First-principles data

Q: What does DFT-PBEsol give for ordered AlP0.25As0.75 (space group Pm)?
A: The directionally averaged long-wavelength refractive index is 3.045.

Q: What does DFT-PBEsol give for CsYO2 (space group R-3m)?
A: The directionally averaged long-wavelength refractive index is 2.040 and the birefringence n_∥ − n_⊥ relative to the optic axis is -0.050.

Q: What does DFT-PBEsol give for Cd4S3Se (space group Pmm2) (remark: doubtful: two programs disagree under PBEsol)?
A: The directionally averaged long-wavelength refractive index is 2.615.
Experiment gives CdSe0.25S0.75 (alloy, P63mc) a refractive index of 2.32 (film, transmission).

Task: estimate the DFT-r2SCAN result for Ca2SSe (space group P4/mmm).
Answer: directionally averaged long-wavelength refractive index 2.198 and birefringence n_∥ − n_⊥ relative to the optic axis -0.003

Q: What does r2SCAN+D3(BJ) give for CaSn2Se3 (space group Immm) (+0.75% shear deformation between [001] and [010]) (remark: doubtful)?
A: The directionally averaged long-wavelength refractive index is 3.975.

Task: estimate the DFT-PBEsol result for Mg3HgSe4 (space group P-43m).
Answer: directionally averaged long-wavelength refractive index 2.476 and birefringence n_∥ − n_⊥ relative to the optic axis 0.000

Task: estimate the DFT-PBEsol result for ordered Mg0.5Zn0.5Se (space group P3m1).
Answer: directionally averaged long-wavelength refractive index 2.444

Q: What does DFT-PBEsol give for Cu3TaSe3Te (space group R3m)?
A: The directionally averaged long-wavelength refractive index is 2.855.